Computed values

Task: estimate the r²SCAN+rVV10 result for hcp cobalt metal.
Answer: net spin moment 1.74 μ_B/atom
As measured, it has a saturation moment per atom of 1.72 μB (from saturation magnetisation).

Task: estimate the DFT (PBE) result for Ni2In-type MnPtGa (remark: in its own antiferromagnetic order).
Answer: net spin moment 0.00 μ_B/atom
Measurements on it find a saturation moment per atom of 1.05 μB (Ni2In type, powder, magnetometry).

Q: What does r²SCAN+D4 give for Cu₃CdTi₄O₁₂ [Im3̄] (remark: in its own antiferromagnetic order)?
A: The net spin moment is 0.00 μ_B/atom.

Task: estimate the revPBE result for CoF₂ (cobaltous fluoride) [P4₂/mnm] (remark: in its own antiferromagnetic order).
Answer: net spin moment 0.00 μ_B/atom

Q: What does rev-vdW-DF2 give for VCo3 [P63/mmc]?
A: The net spin moment is 0.00 μ_B/atom.

Q: What does DFT (PBE) give for scheelite lithium gadolinium tetrafluoride (remark: in its own antiferromagnetic order)?
A: The net spin moment is 0.00 μ_B/atom.

Task: estimate the DFT (PBE) result for Cr23C6 [Fm-3m].
Answer: net spin moment 0.00 μ_B/atom

Q: What does RPBE give for cubic CoSe2 [Pa-3]?
A: The net spin moment is 0.32 μ_B/atom.

Task: estimate the DFT (PBE) result for Ti2AlC MAX phase [P63/mmc].
Answer: net spin moment 0.00 μ_B/atom

Q: What does HSE06+D3 give for CeNi₂Al₃ [P6/mmm] (remark: in its own antiferromagnetic order)?
A: The net spin moment is 0.00 μ_B/atom.

Q: What does vdW-DF3-opt2 give for Ti₅Ge₃ [P6₃/mcm]?
A: The net spin moment is 0.00 μ_B/atom.

Task: estimate the rev-vdW-DF2 result for C15 ZrFe2 [Fd-3m].
Answer: net spin moment 1.00 μ_B/atom
In the lab, it shows a saturation moment per atom of 1.07 μB (C15, 4.2 K).

Task: estimate the BEEF-vdW result for ScCo₂ [Fd3̄m].
Answer: net spin moment 0.63 μ_B/atom

Task: estimate the HSEsol result for AuBe5-type ZrNi₅.
Answer: net spin moment 0.34 μ_B/atom

Q: What does optB88-vdW give for L21 Ni₂VGa?
A: The net spin moment is 0.00 μ_B/atom.

Task: estimate the PBE0 result for marcasite chromium diantimonide (remark: in its own antiferromagnetic order).
Answer: net spin moment 0.00 μ_B/atom
In the lab, CrSb2 (I4/mcm) shows a saturation moment per atom of 0.4 μB (saturation moment).